LiVRhTl (F-43m, no. 216); vdW-DF-C09; computed smallest direct gap 0.614 eV
CaV2O6 (P-31m); MACE-MPA-0 (machine-learned potential) (remark: without LO-TO splitting); top optical phonon 701 cm-1; vs experiment: CaV2O6 (C2/m): highest zone-centre phonon = 958 cm⁻¹ (powder, Raman spectroscopy)
TaRu4Al3 (Cmmm, no. 65); PET-MAD-S 1.6 (machine-learned potential); volume 13.9 Å³/atom
ScBiS3 (R3c, no. 161), biaxially strained by -2% in the (0001) plane; DFT-PBEsol (remark: doubtful: two programs disagree under PBEsol); hole mass (harmonic mean over directions) 0.825 m_e
Mo3Rh4Ni (Cmm2, no. 35); DFT (LDA) (remark: doubtful: it includes the strain energy of another functional's geometry); energy of formation -0.06 eV/atom
V4TaC5 (I4/m, no. 87); DFT-PBEsol; volume 9.2 Å³/atom
V3PbC (Cmcm, no. 63); DFT-PBEsol; energy of formation -0.17 eV/atom
MgSc2Zr (P4/mmm, no. 123); SevenNet-l3i5 (machine-learned potential) (remark: doubtful: it relaxed to a cell whose proportions differ from the given one's by over 8%); bulk modulus 44 GPa
Rb2KAu3Bi2 (R-3m, no. 166); DFT-r2SCAN; computed smallest direct gap 1.464 eV
fcc Mo; DFT-r2SCAN; density of states within about 0.2 eV of the Fermi level 1.200 states/eV per atom; mean Fermi velocity 5.559 10⁵ m/s; energy relative to the bcc structure 485.1 meV/atom
Ba6HfTi3O14 (Amm2); MACE-MPA-0+D3(BJ) (machine-learned potential); lowest optical phonon at the zone centre (negative if imaginary) -188.5 cm⁻¹
Sc2Rh4TlAl (P4/mmm, no. 123); DFT-HSE06; lowest optical phonon at the zone centre (negative if imaginary) 111.9 cm⁻¹
YMn2O6 (P-31m); TPSS; net moment 0.56 μB/atom
TiNbSb (P4/nmm, no. 129); PET-OMat-S (machine-learned potential) (remark: without LO-TO splitting); top optical phonon 256 cm-1
Ba3Zn2Pb2Ge2 (Cm, no. 8); BEEF-vdW; density of states within about 0.2 eV of the Fermi level 0.219 states/eV per atom
HfCdGa2 (P4/mmm, no. 123); DFT-PBEsol; density of states within about 0.2 eV of the Fermi level 0.324 states/eV per atom; mean Fermi velocity 7.667 10⁵ m/s; shear modulus (Hill average) 52.46 GPa; Young's modulus (Hill average) 135.6 GPa; elastic constant C11 166.4 GPa; elastic constant C12 84.28 GPa
Cu2InSn (Pmc2_1, no. 26); DFT-PBEsol; volume 17.4 Å³/atom
Ni2Cu2In5Bi (P3m1, no. 156); DFT-PBEsol; energy of formation -0.01 eV/atom
UCoGa5 (P4/mmm, no. 123), uniaxial strain ε = +2% along [001]; DFT-PBEsol (remark: without LO-TO splitting); top optical phonon 262 cm-1
Ir5Pd (P-3m1, no. 164); DFT-r2SCAN; volume 14.4 Å³/atom
CoPt (P-3m1), +0.5% biaxial strain in the (0001) plane; DFT-PBEsol; mean in-plane stress, positive in tension 2.486 GPa
CoHgF2 (R-3m, no. 166), noncoplanar tetrahedral spin state; AM05; net moment 0.00 μB/atom
MgNa2SnS4 (P-42m, no. 111); DFT-HSE06; volume 26.0 Å³/atom
CaZnSe2 (I-42d, no. 122); HSE06@PBE; computed smallest direct gap 2.574 eV
NbZrTi2O8 (P422, no. 89); DFT-HSE06; computed band gap 1.47 eV
UPtSb (P6_3/mmc, no. 194); MACE-MPA-0 (machine-learned potential); energy of formation -0.50 eV/atom
Ta5W4Al (P4/mmm, no. 123); DFT-r2SCAN; bulk modulus 233 GPa
W2Mo2S5Te3 (P3m1, no. 156); r²SCAN+D3(BJ); energy of formation -0.65 eV/atom
CaMnSb2 (P4/nmm, no. 129), biaxially strained by +1.5% in the (001) plane; DFT-r2SCAN; volume 26.6 Å³/atom
La2Ni2Au (Cmmm, no. 65); DFT-PBEsol; volume 20.6 Å³/atom
InAlO3 (R3c), -0.5% biaxial strain in the (0001) plane; DFT-PBEsol (remark: without LO-TO splitting); top optical phonon 682 cm-1
Ba2NbMoO6 (Fm-3m); MACE-MPA-0 (machine-learned potential) (remark: not the ground state); bulk modulus 144 GPa